DFT results

AuTlCl6 [F-43m] | r²SCAN | formation energy from the elements: -0.5 eV/atom
RbS [P-62m] | HSE06 | computed bandgap: 2.7 eV
Cr2O5 [Pmmn] | r²SCAN+U | largest local moment: 0.74 Bohr magnetons | Js: 0.00 T | min(E_non-FM) − EFM: -75 meV per magnetic atom
Ba3Ti2O6(O2) [Cm] | r²SCAN | formation energy from the elements: -3.1 eV/atom
V2BaF6 [P6_3/mmc] | r²SCAN+U | cell volume per atom: 16 Å3/atom
CuReN2 [P63/mmc] | r²SCAN | cell volume per atom: 11 Å3/atom
Co3La3CaC3 [Imm2] | r²SCAN | net magnetic moment μ: 0.0 μ_B/atom
FeMoO4 [I-4m2] | r²SCAN+U | density: 2.26 g cm⁻³ | decomposition energy ΔEd (compound minus competing phases): 93 meV atom⁻¹ [observed: FeMoO4 (β (MnMoO4 type, monoclinic), C2/m): density 4.368 g/cm³ (X-ray density)]
Fe3Ir4Al [P-3m1] | r²SCAN | computed bandgap: 0.0 eV
LiCl·H2O [Cmcm] | r²SCAN+rVV10 | density: 1.86 g cm⁻³ | decomposition energy ΔEd (compound minus competing phases): -24 meV atom⁻¹ | atomization energy per atom: 3.61 eV/atom [observed: LiCl(H2O) (tetragonal, P42/nmc): density 1.78 g/cm³]
double perovskite WMgBa2O6 [Fm-3m] | HSE06 | formation energy from the elements: -2.8 eV/atom
GdBiO3 [R-3] | HSE06 | computed bandgap: 3.9 eV [observed: GdBiO3 (fluorite-type cubic, Fm-3m): band gap 2.25 eV (powder, UV-Vis diffuse reflectance)]
ordered Mg0.875Zn0.125 [C2/m] | r²SCAN | net magnetic moment μ: 0.0 μ_B/atom
Ti2Y2KO5S2 [P4/mmm] | r²SCAN | formation energy from the elements: -3.0 eV/atom
Ba2(BO3)(NO3) [P21/m] | r²SCAN | density: 3.98 g cm⁻³ | atomization energy per atom: 5.40 eV/atom
PdNiCl6 [R-3] | r²SCAN+rVV10 | formation energy from the elements: -0.7 eV/atom
Os4PaB4 [P4_2/n] | r²SCAN | density: 15.23 g cm⁻³ | atomization energy per atom: 7.48 eV/atom | D(EF): 0.39 per eV per atom
ScBeCuTe3 [R3m] | r²SCAN | cell volume per atom: 25 Å3/atom
UZnRbTe3 [Cmcm] | r²SCAN (remark: the magnetic order is undecided) | net magnetic moment μ: 0.5 μ_B/atom
CaSi2P2F2 [P3m1] | r²SCAN+rVV10 | formation energy from the elements: -1.9 eV/atom
Ag2MnO2 [C2/m] | HSE06 | largest local moment: 3.29 Bohr magnetons | Js: 0.03 T | min(E_non-FM) − EFM: -3 meV per magnetic atom
BiMn3Sr3P3 [Fmmm] | r²SCAN | largest local moment: 3.65 Bohr magnetons | Js: 0.00 T | min(E_non-FM) − EFM: -426 meV per magnetic atom
β-V2O5P [I4_1/amd] | r²SCAN+U | largest local moment: 1.92 Bohr magnetons | Js: 0.65 T | magnitude of the spin polarisation P at the Fermi energy: 100 % [observed: V2O5P (C2/c): ordered moment 1.2 μB (single crystal, for V, 4 K, single-crystal neutron diffraction); VP0.5O2.5 (alloy, C2/c): saturation moment per atom 0.0775 μB (2 K, magnetisation)]
Mn5Li3N8 [R-3m] | r²SCAN | net magnetic moment μ: 0.9 μ_B/atom
Si2P2Se [Imm2] | r²SCANh | computed smallest direct gap: 1.66 eV | density: 3.09 g cm⁻³
NiBaN [P4_2/mmc] | r²SCAN+rVV10 | density: 6.35 g cm⁻³ | atomization energy per atom: 4.54 eV/atom | D(EF): 0.414 per eV per atom
Rb2KIrO6 [C2/m] | r²SCAN | net magnetic moment μ: 0.0 μ_B/atom
AlLi3K2Se4 [C222] | PBE | formation energy from the elements: -1.2 eV/atom
Y(OH)S·H2O [Pmm2] | r²SCAN+rVV10 | net magnetic moment μ: 0.0 μ_B/atom
ThBaO3 [Pnma] | PBE | cell volume per atom: 18 Å3/atom [observed: ThBaO3 (Pm-3m): volume 17.98 Å³/atom (diffraction)]
NaGeVSiO6 [C2] | r²SCAN+U | cell volume per atom: 11 Å3/atom
Cu2B2S3 [Cmcm] | r²SCAN | formation energy from the elements: -0.1 eV/atom